Simulation summary

## monoclinic W3ZrRb2O12 in C2
r2SCAN results
volume per atom: 16.0 Å³/atom

## hexagonal Mg6YLa in P-6m2
r2SCAN results
volume per atom: 26.2 Å³/atom

## orthorhombic SnBa2Sb2 in Immm
r²SCAN+rVV10 results
volume per atom: 35.7 Å³/atom

## monoclinic Cs4UO11C3 in C2/c
r2SCAN results
volume per atom: 19.0 Å³/atom

## Zr3CoSi3 in C2/m
r2SCAN results
volume per atom: 16.5 Å³/atom

## dhcp Al
r2SCAN results
volume per atom: 16.0 Å³/atom
expt.: Al (Fm-3m): volume 16.41 Å³/atom (diffraction)

## monoclinic IrAsTe4 in P2/m
r²SCAN+rVV10 results
volume per atom: 25.7 Å³/atom

## cubic CeCs2Cl6 in Fm-3m
r²SCAN+rVV10 results
volume per atom: 32.1 Å³/atom
expt.: CeCs2Cl6 (P-3m1): volume 32.48 Å³/atom (diffraction)

## cubic HgBa in Pm-3m
r2SCAN results
volume per atom: 36.1 Å³/atom

## triclinic Rb5Pu2O12 in P-1
r2SCAN results
volume per atom: 22.1 Å³/atom

## triclinic Ag2Rb2F7 in P-1
r2SCAN results
volume per atom: 20.5 Å³/atom

## triclinic C16H10AgF6N4O2Sb in P-1
r²SCAN+rVV10 results
volume per atom: 11.7 Å³/atom